{"compound": "rutile titanium(IV) oxide", "space_group": "P4_2/mnm", "system": "-1% equibiaxial strain in (001)", "measured": "unstrained TiO2 (P42/mnm): volume = 10.39 Å³/atom (diffraction)", "method": "LDA", "volume [Å³/atom]": 9.9}
{"compound": "IrMn", "space_group": "P4/mmm", "system": "-3% uniaxial strain along [110]", "measured": "unstrained IrMn (P4/mmm): volume = 13.53 Å³/atom (diffraction)", "method": "LDA", "volume [Å³/atom]": 12.1}
{"compound": "triclinic rhenium antimonide ReSb4", "space_group": "P-1", "system": "-0.5% equibiaxial strain in (100)", "method": "GGA-PBEsol", "volume [Å³/atom]": 25.9}
{"compound": "rhombohedral potassium gold antimonide K3Au3Sb2", "space_group": "R-3m", "measured": "volume = 29.83 Å³/atom (diffraction)", "method": "GGA-PBE", "volume [Å³/atom]": 31.9}
{"compound": "monoclinic niobium tungsten sulfide NbWS4", "space_group": "Cm", "system": "+2% equibiaxial strain in (100)", "method": "GFN1-xTB (tight binding)", "volume [Å³/atom]": 16.9}
{"compound": "monoclinic ordered LiTa0.5Nb0.5O3", "space_group": "C2", "system": "-1.5% equibiaxial strain in (001)", "method": "GGA-PBE", "volume [Å³/atom]": 12.1}
{"compound": "ZnBi", "space_group": "Pbca", "measured": "ZnBi (P63mc): volume = 33.44 Å³/atom (diffraction)", "method": "LDA", "volume [Å³/atom]": 25.5}
{"compound": "orthorhombic tin(II) oxide (SnO)", "space_group": "Pmn2_1", "measured": "SnO (P4/nmm): volume = 18.13 Å³/atom (296 K, diffraction)", "method": "LDA", "volume [Å³/atom]": 17.3}
{"compound": "monoclinic Ni3PtGeSi3", "space_group": "Pm", "method": "r²SCAN+rVV10", "volume [Å³/atom]": 13.0}
{"compound": "Mg2Sr Laves phase", "measured": "volume = 31.40 Å³/atom (diffraction)", "method": "GGA-PBEsol", "volume [Å³/atom]": 30.4}
{"compound": "tetragonal rubidium potassium manganese fluoride RbK2Mn2F7", "space_group": "I4/mmm", "system": "+1.5% equibiaxial strain in (001)", "method": "r²SCAN", "remark": "not the ground state", "volume [Å³/atom]": 16.2}
{"compound": "GePbCSn", "space_group": "P3m1", "system": "at 4 GPa", "method": "rev-vdW-DF2", "volume [Å³/atom]": 21.6}
{"compound": "cobalt(II) aluminate spinel", "method": "r²SCAN", "remark": "not the ground state", "volume [Å³/atom]": 9.5}
{"compound": "trigonal thallium lithium indium chloride Tl2LiInCl6", "space_group": "P-3m1", "system": "uniaxial [0001] strain of +2%", "method": "PET-OMat-S (machine-learned potential)", "volume [Å³/atom]": 29.3}
{"compound": "orthorhombic ordered Cd0.8Hg0.2Te", "space_group": "Imm2", "system": "uniaxial [100] strain of +1%", "method": "GGA-PBEsol", "volume [Å³/atom]": 34.4}
{"compound": "orthorhombic ordered Ta0.25Nb0.75O2", "space_group": "Cmmm", "method": "r²SCAN", "remark": "doubtful: this method may have relaxed the cell to another structure than the given one", "volume [Å³/atom]": 11.8}
{"compound": "cubic YHF", "space_group": "F-43m", "method": "SevenNet-0 (machine-learned potential)", "volume [Å³/atom]": 13.9}
{"compound": "rhombohedral manganese nickel gold antimonide Mn2NiAuSb2", "space_group": "R3m", "system": "pressure: 4 GPa", "method": "PET-OMat-S (machine-learned potential)", "volume [Å³/atom]": 18.9}
{"compound": "orthorhombic hafnium niobium titanium silicide HfNbTi2Si4", "space_group": "Pmmm", "system": "pressure: 2.5 GPa", "method": "PET-OMAD-S (machine-learned potential)", "volume [Å³/atom]": 15.1}
{"compound": "orthorhombic europium manganese sulfide EuMnS2", "space_group": "Pnma", "method": "PBE+U", "volume [Å³/atom]": 22.9}
{"compound": "AgCuCl2", "space_group": "R3m", "system": "at 3 GPa", "method": "AM05", "volume [Å³/atom]": 20.4}
{"compound": "tetragonal barium niobium tin oxide Ba2NbSnO6", "space_group": "P4/mmm", "system": "-2.25% equibiaxial strain in (001)", "method": "GGA-PBEsol", "volume [Å³/atom]": 13.8}
{"compound": "trigonal niobium(IV) sulfide (NbS2)", "space_group": "P-3m1", "method": "rev-vdW-DF2", "volume [Å³/atom]": 19.1}
{"compound": "Sr2ZrTiO6", "space_group": "I4/m", "method": "MACE-MPA-0 (machine-learned potential)", "volume [Å³/atom]": 13.3}